According to MS-PBEl, Fe$_5$ZrTi$_4$ (P4/mmm) (remark: doubtful: it includes the strain energy of another functional's geometry) has a formation energy of -0.4 eV per atom. At the r2SCAN meta-GGA level, AgBiTe2 (R-3m) (started as R-3m) shows a formation energy of -0.2 eV per atom. According to DFT-LDA, Cu$_2$Ni$_2$IrCo (C2/m) (remark: doubtful: it includes the strain energy of another functional's geometry) has a formation energy of 0.1 eV per atom. At the r2SCAN meta-GGA level, Pt$_2$V$_2$S$_6$TeSe (P1) (FM state) (remark: doubtful: it includes the strain energy of another functional's geometry) shows a formation energy of -0.7 eV per atom. At the HSE06 hybrid DFT level, Al$_2$In$_3$N$_2$As$_3$ (R3m) (remark: doubtful: it includes the strain energy of another functional's geometry) shows a formation energy of -0.2 eV per atom. At the r2SCAN meta-GGA level, Cd2SiGeO6 (R-3) (R-3 order with 0% unlike pairs) shows a formation energy of -1.9 eV per atom. At the DFT (PBEsol) level, Mg3LaZr2 (P4/mmm) shows a formation energy of 0.1 eV per atom. At the rev-vdW-DF2 level, NaHSe (Ama2) shows a formation energy of -0.6 eV per atom. Experiment gives NaHSe (phase not stated) a formation enthalpy of -27.8 kcal/mol (298 K). At the PET-OMat-S (machine-learned potential) level, Zr$_4$PSe$_5$ (C2/m) shows a formation energy of -1.4 eV per atom. According to rSCAN, HgNa (Pm$\bar{3}$m) (remark: doubtful: it includes the strain energy of another functional's geometry) has a formation energy of -0.3 eV per atom. Measurements on HgNa (Cmcm) find a formation enthalpy of -46.02 kJ/mol (291 K, thermochemical data quoted from Bichowsky and Rossini). According to r²SCAN+rVV10, NiPt$_4$Co$_5$ (Pmmm) has a formation energy of -0.1 eV per atom. According to PET-OMat-S (machine-learned potential), Sc5NiAg4 (P4/mmm) has a formation energy of -0.3 eV per atom. According to DFT (PBEsol), Ag$_2$Au$_8$NbTi (P4/mmm) has a formation energy of -0.2 eV per atom. According to SevenNet-l3i5 (machine-learned potential), SnCr$_6$P (Pm$\bar{3}$) has a formation energy of -0.1 eV per atom. At the rVV10 level, Ga2TeSe4 (C2/m) shows a formation energy of -0.4 eV per atom. At the HSE06+D3(BJ) level, C$_{26}$H$_{16}$S$_2$ (P2/c) (remark: doubtful: it includes the strain energy of another functional's geometry) shows a formation energy of 0.0 eV per atom.